Within PBE, TiSi2TaC4 in P3m1 (+1.5% uniaxial strain along [0001]) is found to have a unit-cell parameter a of 3.219 Å, a c-axis lattice parameter of 10.97 Å, a theoretical density of 5.616 g cm⁻³, an average nearest-neighbor distance of 1.962 Å, a smallest first-neighbour distance of titanium of 2.018 Å and a longest Ti–neighbour distance in the first coordination sphere of 2.129 Å.
tetragonal K2SnBr6 was studied in PBE, where its unit-cell parameter a equals 7.551 Å, its c-axis lattice parameter equals 11.21 Å, its theoretical density equals 3.514 g cm⁻³, its average nearest-neighbor distance equals 2.842 Å, its smallest first-neighbour distance of potassium equals 3.503 Å and its longest K–neighbour distance in the first coordination sphere equals 3.778 Å. In experiments on K2SnBr6 (phase not stated), the density is 3.783 g/cm³.
Within PBEsol, MgLaTl in No. 189 (under uniaxial strain of +0.8% in the [11-20] direction) is found to have a unit-cell parameter a of 7.754 Å, a c-axis lattice parameter of 4.773 Å, a theoretical density of 7.332 g cm⁻³, an average nearest-neighbor distance of 3.104 Å, a smallest first-neighbour distance of magnesium of 2.994 Å and a longest Mg–neighbour distance in the first coordination sphere of 3.745 Å. Measurements on unstrained MgLaTl (P-62m) find a = 7.813, c = 4.778 Å (diffraction).
Within PBEsol, ScNbGa2Sb2 in No. 38 (under biaxial strain of +0.8% in the (001) plane) is found to have a unit-cell parameter a of 3.963 Å, a cell parameter along the b axis of 3.973 Å, a c-axis lattice parameter of 14.91 Å, a theoretical density of 7.370 g cm⁻³, an average nearest-neighbor distance of 2.817 Å and a smallest first-neighbour distance of niobium of 2.889 Å.
Within PBE, Mn3ZnN in Pm-3m (remark: not the ground state) is found to have a unit-cell parameter a of 3.783 Å, a theoretical density of 7.488 g cm⁻³ and an average nearest-neighbor distance of 2.048 Å. When Mn3ZnN (Pm-3m) is measured, a = 3.902 Å (295 K).
Sn8S2Se3Te3 in Pmm2 (+2% biaxial strain in the (010) plane) was studied in PBE, where its unit-cell parameter a equals 4.434 Å, its cell parameter along the b axis equals 8.582 Å, its c-axis lattice parameter equals 12.82 Å, its theoretical density equals 5.558 g cm⁻³, its average nearest-neighbor distance equals 2.881 Å and its smallest first-neighbour distance of tellurium equals 3.041 Å.
Co2NiSi6 in No. 164 (under biaxial strain of -1.2% in the (11-20) plane) was studied in PBE, where its unit-cell parameter a equals 3.766 Å, its c-axis lattice parameter equals 9.237 Å, its theoretical density equals 4.997 g cm⁻³, its average nearest-neighbor distance equals 2.286 Å, its smallest first-neighbour distance of silicon equals 2.266 Å and its longest Si–neighbour distance in the first coordination sphere equals 2.685 Å.
Within r2SCAN, K3TaO8 in No. 121 (under biaxial strain of +0.8% in the (001) plane) is found to have a unit-cell parameter a of 6.866 Å, a c-axis lattice parameter of 7.729 Å, a theoretical density of 3.885 g cm⁻³, an average nearest-neighbor distance of 1.849 Å, a smallest first-neighbour distance of tantalum of 2.008 Å and a longest Ta–neighbour distance in the first coordination sphere of 2.062 Å. Experiment gives unstrained K3TaO8 (K3CrO8 type, I-42m) a = 6.79, c = 7.9 Å.
Within PBEsol, NiCu9 in No. 187 (under uniaxial strain of -2% in the [11-20] direction) is found to have a unit-cell parameter a of 2.507 Å, a c-axis lattice parameter of 20.77 Å, a theoretical density of 9.399 g cm⁻³, an average nearest-neighbor distance of 2.454 Å, a smallest first-neighbour distance of nickel of 2.454 Å and a longest Ni–neighbour distance in the first coordination sphere of 2.507 Å.
LiFeAs in No. 129 (FM state) was studied in PBE, where its unit-cell parameter a equals 3.780 Å, its c-axis lattice parameter equals 6.122 Å, its theoretical density equals 5.230 g cm⁻³ and its average nearest-neighbor distance equals 2.460 Å. Experimentally, LiFeAs (P4/nmm) has a = 3.776, c = 6.357 Å (single crystal, 300 K, single-crystal X-ray diffraction).
Within PBE, FeB-type TiSi in No. 62 is found to have a unit-cell parameter a of 6.532 Å, a cell parameter along the b axis of 3.647 Å, a c-axis lattice parameter of 5.006 Å, a theoretical density of 4.230 g cm⁻³ and an average nearest-neighbor distance of 2.487 Å. Experiment gives it a = 6.55, b = 3.64, c = 4.99 Å (published cell of synthetic TiSi, on the paper's own axes) and a density of 4.24 g/cm³ (yeite, FeB type, single crystal, calculated from EBSD cell and empirical formula).
HfTa4C5 in No. 12 (under uniaxial strain of -2.4% in the [010] direction) was studied in PBEsol, where its unit-cell parameter a equals 10.57 Å, its cell parameter along the b axis equals 3.085 Å, its c-axis lattice parameter equals 7.801 Å, its theoretical density equals 14.48 g cm⁻³, its average nearest-neighbor distance equals 2.212 Å and its smallest first-neighbour distance of hafnium equals 2.250 Å.
GaAl2F9 in No. 164 was studied in PBE, where its unit-cell parameter a equals 5.232 Å, its c-axis lattice parameter equals 6.423 Å, its theoretical density equals 3.213 g cm⁻³ and its average nearest-neighbor distance equals 1.829 Å.
Sr2HfZrO6 in No. 123 (under 6 GPa) was studied in PBEsol, where its unit-cell parameter a equals 5.756 Å, its c-axis lattice parameter equals 4.070 Å, its theoretical density equals 6.662 g cm⁻³, its average nearest-neighbor distance equals 2.199 Å and its average Zr-site bond length (6 nearest neighbors) equals 2.041 Å.
Nb3P in No. 121 was studied in PBEsol, where its unit-cell parameter a equals 10.19 Å, its c-axis lattice parameter equals 4.959 Å, its theoretical density equals 7.990 g cm⁻³, its average nearest-neighbor distance equals 2.558 Å, its smallest first-neighbour distance of phosphorus equals 2.541 Å and its longest P–neighbour distance in the first coordination sphere equals 2.582 Å. Experimentally, Nb3P (P42/n) has a density of 7.875 g/cm³ (X-ray).
Within PBE, KLiTa2O6 in R3 (+2.4% biaxial strain in the (0001) plane) is found to have a unit-cell parameter a of 5.769 Å, a c-axis lattice parameter of 13.85 Å, a theoretical density of 6.288 g cm⁻³, an average nearest-neighbor distance of 2.032 Å, a smallest first-neighbour distance of potassium of 2.757 Å and a longest K–neighbour distance in the first coordination sphere of 2.938 Å.
Within PBE+U, Eu3AlP3 in No. 64 is found to have a unit-cell parameter a of 18.53 Å, a cell parameter along the b axis of 6.404 Å and a c-axis lattice parameter of 12.31 Å.
Within PBEsol, FePtNi2 in No. 166 (under uniaxial strain of -0.5% in the [0001] direction) is found to have a unit-cell parameter a of 2.610 Å, a c-axis lattice parameter of 24.51 Å, a theoretical density of 12.68 g cm⁻³, an average nearest-neighbor distance of 2.479 Å, a smallest first-neighbour distance of nickel of 2.436 Å and a longest Ni–neighbour distance in the first coordination sphere of 2.643 Å.
Within PBE, Sc3InN4 in No. 12 (under biaxial strain of +1.6% in the (100) plane) is found to have a unit-cell parameter a of 10.61 Å, a cell parameter along the b axis of 3.291 Å, a c-axis lattice parameter of 5.681 Å, a theoretical density of 5.197 g cm⁻³, an average nearest-neighbor distance of 2.260 Å and a smallest first-neighbour distance of indium of 2.355 Å.
Within rev-vdW-DF2, 1T-PtSe2 in P-3m1 is found to have a unit-cell parameter a of 3.785 Å, a c-axis lattice parameter of 4.971 Å, a theoretical density of 9.505 g cm⁻³ and an average nearest-neighbor distance of 2.539 Å. In the lab, it shows a = 3.728, c = 5.081 Å (Cd(OH)2 type, 293 K, X-ray powder diffraction) and a density of 9.53 g/cm³.
wurtz-stannite Li2CdSnS4 (under biaxial strain of +3% in the (010) plane) was studied in r2SCAN, where its unit-cell parameter a equals 8.246 Å, its cell parameter along the b axis equals 6.785 Å, its c-axis lattice parameter equals 6.727 Å, its theoretical density equals 3.293 g cm⁻³, its average nearest-neighbor distance equals 2.442 Å and its smallest first-neighbour distance of lithium equals 2.451 Å. In experiments on Li2CdSnS4 (Pmn21), a = 7.955, b = 6.968, c = 6.489 Å (296 K, diffraction, on the paper's own axes).
SiO2 in P6222 was studied in r2SCAN, where its unit-cell parameter a equals 5.062 Å, its c-axis lattice parameter equals 5.544 Å, its theoretical density equals 2.433 g cm⁻³, its average nearest-neighbor distance equals 1.609 Å and its shortest interatomic distance involving Si equals 1.609 Å. In the lab, it shows a = 5, c = 5.46 Å (β-quartz) and a density of 2.53 g/cm³ (β-quartz, high-temperature phase).
Within PBEsol, thortveitite-type In2Ge2O7 in No. 12 (under 5 GPa) is found to have a unit-cell parameter a of 6.615 Å, a cell parameter along the b axis of 8.697 Å, a c-axis lattice parameter of 4.907 Å, a theoretical density of 5.845 g cm⁻³, an average nearest-neighbor distance of 1.810 Å and a smallest first-neighbour distance of germanium of 1.726 Å. Measurements on In2Ge2O7 (C2/m) find a = 6.647, b = 8.773, c = 4.918 Å (300 K, X-ray diffraction, on the paper's own axes).
Sc2InAl2N5 in No. 12 (under biaxial strain of +1% in the (010) plane) was studied in PBEsol, where its unit-cell parameter a equals 10.22 Å, its cell parameter along the b axis equals 3.087 Å, its c-axis lattice parameter equals 7.681 Å, its theoretical density equals 5.178 g cm⁻³, its average nearest-neighbor distance equals 2.115 Å and its smallest first-neighbour distance of scandium equals 2.133 Å.
ilmenite-type ZnTiO3 in No. 148 was studied in PBEsol, where its unit-cell parameter a equals 5.063 Å, its c-axis lattice parameter equals 13.83 Å, its theoretical density equals 5.233 g cm⁻³, its average nearest-neighbor distance equals 1.899 Å, its smallest first-neighbour distance of titanium equals 1.870 Å and its longest Ti–neighbour distance in the first coordination sphere equals 2.077 Å. In the lab, it shows a = 5.077, c = 13.92 Å (ecandrewsite (ilmenite type), powder) and a density of 5.16 g/cm³.
YSc2N3 in Immm was studied in PBEsol, where its unit-cell parameter a equals 3.247 Å, its cell parameter along the b axis equals 4.625 Å, its c-axis lattice parameter equals 9.766 Å, its theoretical density equals 5.001 g cm⁻³, its average nearest-neighbor distance equals 2.253 Å and its smallest first-neighbour distance of scandium equals 2.224 Å.
CuSn3O4 in No. 99 (under biaxial strain of +1% in the (001) plane) was studied in rev-vdW-DF2, where its unit-cell parameter a equals 3.883 Å, its c-axis lattice parameter equals 8.956 Å, its theoretical density equals 5.948 g cm⁻³, its average nearest-neighbor distance equals 2.147 Å, its smallest first-neighbour distance of oxygen equals 1.970 Å and its longest O–neighbour distance in the first coordination sphere equals 2.269 Å.
V3B4 in No. 71 was studied in r2SCAN, where its unit-cell parameter a equals 2.970 Å, its cell parameter along the b axis equals 3.029 Å, its c-axis lattice parameter equals 13.16 Å, its theoretical density equals 5.500 g cm⁻³, its average nearest-neighbor distance equals 1.952 Å and its smallest first-neighbour distance of boron equals 1.726 Å. In the lab, it shows a = 2.982, b = 3.06, c = 13.225 Å (295 K, diffraction, on the paper's own axes) and a density of 5.5 g/cm³ (specific gravity).
Within PBEsol, CsCl-type TiPd is found to have a unit-cell parameter a of 3.134 Å, a theoretical density of 8.325 g cm⁻³ and an average nearest-neighbor distance of 2.714 Å. In experiments on it, a = 3.18 Å (diffraction).
Ba3CdCrO6 in No. 167 was studied in PBE+U, where its unit-cell parameter a equals 10.24 Å and its c-axis lattice parameter equals 11.74 Å.
MnSe2O6 in P21/c was studied in PBE, where its unit-cell parameter a equals 5.133 Å, its cell parameter along the b axis equals 6.910 Å, its c-axis lattice parameter equals 8.959 Å, its theoretical density equals 3.910 g cm⁻³, its average nearest-neighbor distance equals 1.764 Å and its cell angle beta (conventional cell) equals 124.3 deg. Experimentally, it has a = 5.061, b = 6.66 Å (single crystal, single-crystal X-ray diffraction, on the paper's own axes).
BaSnP2O8 in No. 12 (under uniaxial strain of -3% in the [010] direction) was studied in PBE, where its unit-cell parameter a equals 8.479 Å, its cell parameter along the b axis equals 5.145 Å, its c-axis lattice parameter equals 8.085 Å, its theoretical density equals 4.210 g cm⁻³, its average nearest-neighbor distance equals 1.690 Å and its smallest first-neighbour distance of tin equals 2.033 Å. Experimentally, BaSnP2O8 (C2/m) has a = 8.214, b = 5.246, c = 7.894 Å (single crystal, single-crystal X-ray diffraction, on the paper's own axes). Experimentally, unstrained BaSnP2O8 (C2/m) has a density of 4.369 g/cm³ (single crystal, 298 K, X-ray density, single-crystal X-ray diffraction).